r2SCANh predicts that KH3Se2O6 (Pbcn, orthorhombic) has a ΔEf of -1.1 eV atom⁻¹. Measurements on it find a formation enthalpy of -1329.1 kJ/mol (polycrystal, 298.15 K, solution calorimetry). PBE+D3 predicts that rock-salt CaTe has a volume per atom of 31 Å³/atom. In experiments on it, the volume is 31.93 Å³/atom (diffraction). optB86b-vdW gives Ni2SiO4 (Fd-3m) (remark: in its own antiferromagnetic order) a total magnetic moment per atom of 0.0 μB/atom. PET-MAD (a learned potential that was trained on r2SCAN), at its own relaxed structure and not DFT's predicts that CsOH (Cmc2_1, orthorhombic) has a volume per atom of 18 Å³/atom. MS2 predicts that cubic perovskite TlMnCl3 (Pm-3m) has a unit-cell parameter a of 4.990 Å. When it is measured, a = 5.004 Å (G0, cubic perovskite, 300 K). HSEsol predicts that hedenbergite (CaFeSi2O6) has a unit-cell parameter a of 9.783 Å, a lattice parameter b of 8.947 Å, a lattice constant c of 5.219 Å and a unit cell parameter beta of 104.80 degrees. When it is measured, a = 9.845, b = 9.029, c = 5.245 Å (single crystal, 298 K, single-crystal X-ray diffraction, on the paper's own axes). r2SCAN+D3 gives α-MoO3 (Pnma, orthorhombic) (remark: D3 may have made this false; the highest of several in any direction) a LO phonon frequency at Γ of 1063 cm⁻¹. DFT-LDA predicts that NiWO4 (P2/c) (remark: the highest of several in any direction) has a LO phonon frequency at Γ of 817 cm⁻¹. vdW-DF2 predicts that TbPO4 (I41/amd) has a volume per atom of 13 Å³/atom. Experimentally, it has a volume of 12.18 Å³/atom (diffraction). r2SCAN+D4 predicts that rutile SnO2 has a G_iso of 99.1 GPa, an orientation-averaged Young's modulus of 257 GPa, a Poisson's ratio of a randomly oriented polycrystal of 0.297, a second-order elastic constant C11 of 258 GPa, a second-order elastic constant C12 of 180 GPa and a second-order elastic constant C13 of 155 GPa. As measured, it has a shear modulus of 101.8 GPa (single crystal, average of measured elastic constants), a Young's modulus of 233 GPa, a Poisson's ratio of 0.29 (single crystal, Voigt-Reuss-Hill average of ultrasonic elastic constants), a C11 of 261.7 GPa (cassiterite (rutile structure), 298 K), a C12 of 177.2 GPa (cassiterite (rutile structure), 298 K) and a C13 of 156 GPa (single crystal, ultrasonic pulse superposition). HISS predicts that K4Nb2S11 (Pca21) (on the r2SCAN+rVV10 structure) has a calculated direct band gap of 2.68 eV. an optimally tuned hybrid with spin-orbit coupling gives SrBi2Nb2O9 (Cmc21) (on the r2SCAN structure) a calculated direct band gap of 4.05 eV. Measurements on SrBi2Nb2O9 (Cmc21) find a band gap of 3.43 eV (orthorhombic). vdW-DF3-opt2 predicts that MnNi (P4/mmm, tetragonal) has a μ_spin(Mn) of 2.93 Bohr magnetons and a μ_spin(Ni) of 0.00 Bohr magnetons. In experiments on MnNi (tetragonal, P4/mmm), the ordered moment is 4 μB (for Mn, 0 K). r2SCAN+rVV10 gives LaB6 (Pm-3m, cubic) a volume per atom of 10 Å³/atom. In the lab, it shows a volume of 10.26 Å³/atom (diffraction). AM05 gives NaV2O4 (C2/c, monoclinic) a total magnetic moment per atom of 0.0 μB/atom. revPBE gives wurtzite BeO a bulk modulus K of 200 GPa. Measurements on it find a bulk modulus of 224.4 GPa.